| crystal | symmetry | system | experiment | method | remark | result |
|---|---|---|---|---|---|---|
| TiCoCu | I4mm, tetragonal | - | - | r2SCAN | - | volume 12.8 Å³ per atom |
| ordered Cd0.2Mg0.8O | I4/mmm, tetragonal | - | - | SevenNet-0 (machine-learned potential) | - | lowest optical phonon at the zone centre (negative if imaginary) 91.24 cm⁻¹ |
| KCoC4O4 | I-4, tetragonal | - | KCoC4O4 (C2/c): volume = 17.84 Å³/atom (diffraction) | HSE06 | - | volume 18.0 Å³ per atom |
| Fe3CoPtNi7 | Pmmm | - | - | PBEsol | - | lattice constant a 3.529 Å; lattice constant b 3.572 Å; lattice constant c 10.54 Å; density 10.40 g/cm³; mean distance to the nearest neighbour 2.467 Å; shortest distance from Fe to its first shell of neighbours 2.455 Å |
| ordered Cu2Cd0.5Hg0.5Br4 | Amm2, orthorhombic | - | - | optB88-vdW | - | mean electron mass 0.20 electron masses |
| Sc3Tl | Pm-3m, cubic | - | - | r2SCAN | - | density of states within about 0.2 eV of the Fermi level 1.982 states/eV per atom; mean Fermi velocity 1.607 10⁵ m/s; shear modulus (Hill average) 26.81 GPa; Young's modulus (Hill average) 70.62 GPa; elastic constant C11 90.16 GPa; elastic constant C12 51.51 GPa |
| Cu2RhAl3 | P4/mmm, tetragonal | - | - | PET-OMAD-S (machine-learned potential) | - | bulk modulus 141 GPa |
| ZrNbMo2S8 | P-6m2, hexagonal | - | - | rev-vdW-DF2 | - | density of states within about 0.4 eV of the Fermi level 0.320 states/eV per atom |
| Nb3In | Pm-3n, cubic | - | - | LDA | - | density of states within about 0.2 eV of the Fermi level 1.594 states/eV per atom |
| ScPt2Zn | Fm-3m, cubic | - | - | HSE12s | - | computed band gap 0.00 eV |
| FeRhPt | I4mm, tetragonal | +1.2% shear deformation between [001] and [100] | - | PBEsol | not the ground state | net moment 0.97 μB per atom |
| HfPt7 | Fm-3m, cubic | - | - | PET-OMAD-S (machine-learned potential) | without LO-TO splitting | top optical phonon 187 cm⁻¹ |
| Pb2SnSTe2 | I4/mmm, tetragonal | at p = 4.5 GPa | - | r2SCAN | - | lattice constant a 4.372 Å; lattice constant c 18.36 Å; density 7.764 g/cm³; mean distance to the nearest neighbour 2.976 Å |
| manganese telluride | P4/nmm, tetragonal | in the unit cell of CoTe | unstrained MnTe (NiAs type, P63/mmc): band gap = 1.3 eV | PBEsol+SOC | - | computed band gap 0.00 eV |
| GeSbTe3 | R3m | +4.5% biaxial strain in the (0001) plane, other dimensions held | - | LDA | - | density of states within about 0.2 eV of the Fermi level 0.722 states/eV per atom |
| Hf2MoPt | P4/mmm | - | - | HSE06 | - | elastic Debye temperature 263.0 K |
| PbCdSn2Te4 | I4/mmm, tetragonal | - | - | HSE06 | - | computed band gap 0.00 eV |
| BeHgSnSe4 | I-4 | - | - | PBEsol | - | volume 25.3 Å³ per atom |
| In6AlSb7 | R3, rhombohedral | - | - | HSE06 | - | energy of formation -0.23 eV per atom |
| Mn2IrCo2PdGa2 | Fmm2, orthorhombic | - | - | BEEF-vdW | - | net moment 1.17 μB per atom |
| KV2Br6 | P-31m, trigonal | alternating spin-up and spin-down (0001) planes | - | PBEsol | - | net moment 0.00 μB per atom |
| B2 CoGa | Pm-3m | at 10 GPa | - | r2SCAN+SOC | - | density of states within about 0.2 eV of the Fermi level 0.569 states/eV per atom; mean Fermi velocity 2.797 10⁵ m/s |
| BTe3O3F15 | P6_3/m, hexagonal | biaxially strained by -1.5% in the (0001) plane | - | TPSSh | - | computed smallest direct gap 5.817 eV |
| BaMgAgGa | R3m | +3.6% uniaxial strain along [0001], other dimensions held | - | r2SCAN | - | mean distance to the nearest neighbour 2.923 Å; shortest distance from Ag to its first shell of neighbours 2.755 Å; longest distance from Ag to its first shell of neighbours 2.880 Å |
| PbRuO3 | Pnma, orthorhombic | at p = 8 GPa | - | HSE06 | - | net moment 0.39 μB per atom |
| Y2ScTiO6 | R-3, rhombohedral | - | - | B1WC | - | onset of strong absorption (10 per μm) 2.255 eV; reflectance at 589 nm 18.66 %; refractive index at 589 nm 2.520; extinction coefficient at 589 nm 0.045; refractive index at 193 nm 2.663; extinction coefficient at 193 nm 0.323 |
| Cu4P2O9 | Pnma | - | - | PBEsol+U | - | largest spin moment on one atom 0.752 μB |
| chromium(II) oxide | P4_2/mmc, tetragonal | biaxially strained by -2.4% in the (001) plane | - | TASK | - | net moment 0.00 μB per atom |
| Rh2AgGe | Fm-3m, cubic | - | - | SevenNet-0 (machine-learned potential) | - | volume 15.0 Å³ per atom |
| W2S | C2/m | on the lattice of W2Se | - | MVS | - | density of states within about 0.4 eV of the Fermi level 0.502 states/eV per atom |
| GdYP2 | R-3m, rhombohedral | biaxially strained by +1.2% in the (0001) plane | - | PBEsol | - | lattice constant a 4.027 Å; lattice constant c 19.31 Å; density 5.658 g/cm³; mean distance to the nearest neighbour 2.825 Å; shortest distance from P to its first shell of neighbours 2.823 Å; longest distance from P to its first shell of neighbours 2.833 Å |
| Cs2BaCd2Se4 | C2/m, monoclinic | - | - | PET-OMat-S (machine-learned potential) | - | bulk modulus 17 GPa |